{"compound": "B33 ZrNi", "space_group": "Cmcm", "method": "r2SCAN", "formation energy from the elements [eV atom⁻¹]": -0.46, "measured": "formation enthalpy = -97.1 kJ/mol (powder, calorimetry)"}
{"compound": "Bi2ZnB2O7", "space_group": "Pba2", "method": "r2SCAN+D4", "formation energy from the elements [eV atom⁻¹]": -1.98}